Calculated properties

* In2Ga3TlSb6 (Pmm2): PET-OMat-S (machine-learned potential) atomic volume 34 A^3/atom
* Ga2B3P5 (Imm2), +1.2% uniaxial strain along [001]: PBE (remark: doubtful: the gap is so narrow that the bands may be inverted) hole conductivity effective mass (directional harmonic mean) 0.308 m_0
* trigonal NbSe₃TeW (P3m1), ε_biax = +2.25% in the (0001) plane: PBE+D3(BJ) electronic density of states near the Fermi level (within about 0.2 eV) 0.569 states/eV per atom, energy relative to the unstrained structure 11.26 meV/atom, half-trace of the in-plane stress tensor (compression negative) 3.904 GPa
* monoclinic ordered Cd₀.₂₅Zn₀.₇₅Te (Cm): PBEsol length of lattice vector a 16.20 Å, unit-cell parameter b 4.350 Å, cell length c 7.549 Å, density ρ 5.771 g/cm³, average nearest-neighbor distance ⟨dNN⟩ 2.651 Å, β angle of the conventional unit cell 117.6 deg
* tetragonal CoPd₂Si₆ (I4/mmm): PET-OMat-S (machine-learned potential) atomic volume 15 A^3/atom
* monoclinic AlIn₃N₇Sc₃ (Cm), ε_biax = +3% in the (001) plane: PBEsol atomic volume 12 A^3/atom
* rhombohedral nickel oxide (R3̄m), uniaxial strain ∥ [0001]: -1.2%: rigid-ion Morse (force field) atomic volume 9 A^3/atom [experiment: unstrained NiO (Fm-3m): volume = 9.11 Å³/atom (diffraction)]
* trigonal ordered CdS₀.₅Se₀.₅ (P3m1), ε_biax = +0.75% in the (0001) plane: PBE+D4 lowest Γ-point phonon frequency excluding acoustic modes (imaginary reported as negative) 30.65 cm^-1
* stannite CdCu₂SnTe₄, ε_biax = -1.2% in the (001) plane: LDA calculated energy gap 0.0 eV
* Pb2HfSnO6 (R3m): PBE atomic volume 15 A^3/atom
* monoclinic NbNi₂Zr (Pm), -3.6% strain along the [010] axis, no transverse cell relaxation: r²SCAN average nearest-neighbor distance ⟨dNN⟩ 2.515 Å, shortest Nb–neighbor distance in the first coordination shell 2.550 Å, maximum first-shell bond length around niobium 2.764 Å
* rhombohedral ordered In₀.₅Ga₀.₅As₀.₅Sb₀.₅ (R3m), uniaxial strain ∥ [112̄0]: -0.75%: PET-MAD-S 1.6 (machine-learned potential) energy relative to the unstrained structure 0.349 meV/atom, uniaxial normal stress (compression negative) -0.542 GPa
* MoSSe, sheet, strained +4.8% along both in-plane axes: PET-OMAD-S (machine-learned potential) (remark: without LO-TO splitting) ω_max(Γ) 405 cm^-1
* wurtzite indium nitride: PBE+D3(BJ) length of lattice vector a 3.558 Å, cell length c 5.749 Å, density ρ 6.789 g/cm³, average nearest-neighbor distance ⟨dNN⟩ 2.169 Å, shortest In–X distance (X any atom) 2.169 Å [experiment: a = 3.548 Å (hexagonal, unstrained), density = 6810 kg/m³ (wurtzite, 300 K)]
* trigonal Ga₂In₄NSb₅ (P3m1): r²SCAN electronic density of states near the Fermi level (within about 0.4 eV) 0.108 states/eV per atom
* Rb2Te (P63/mmc), at 3 GPa: PBE conduction-band effective mass 0.25 m_0
* tetragonal B₂TaZr (P4/mmm), same cell size and shape as ZrTaC₂: PBE electronic density of states near the Fermi level (within about 0.2 eV) 0.290 states/eV per atom, average vF 8.120 10⁵ m/s
* tetragonal ordered KTa₀.₅Nb₀.₅O₃ (P4mm), ε_biax = +0.8% in the (001) plane: HSE06@PBE calculated direct band gap 4.186 eV
* orthorhombic Au₂In₃Pd (Cmmm), ε_biax = -2% in the (100) plane: r²SCAN length of lattice vector a 9.705 Å, unit-cell parameter b 14.20 Å, cell length c 3.714 Å, density ρ 10.97 g/cm³, average nearest-neighbor distance ⟨dNN⟩ 2.753 Å, shortest In–neighbor distance in the first coordination shell 2.696 Å
* hexagonal hafnium carbide (P6₃/mmc), input structure: wurtzite (B4): PBEsol density ρ 10.93 g/cm³, average nearest-neighbor distance ⟨dNN⟩ 2.202 Å, length of lattice vector a 3.814 Å, cell length c 4.596 Å, shortest Hf–X distance (X any atom) 2.202 Å [experiment: HfC (face-centred cubic, Fm-3m): density = 12.7 g/cm³ (theoretical density)]
* rhombohedral InN₅Sc₂Y₂ (R3m): SevenNet-l3i5 (machine-learned potential) heat of formation -1.4 eV atom⁻¹
* cubic NbO₆Rb₂Sb (Fm3̄m): PET-OMAD-S (machine-learned potential) isotropic aggregate VP 7.181 km/s, transverse wave speed cT in a polycrystalline solid 4.268 km/s, θD^el 597.3 K
* diamond-cubic germanium (Fd3̄m): PBE atomic volume 24 A^3/atom [experiment: volume = 22.64 Å³/atom (298 K, diffraction)]
* orthorhombic Co₃Fe (Pmm2), ε_biax = -3% in the (010) plane: SevenNet-l3i5 (machine-learned potential) atomic volume 10 A^3/atom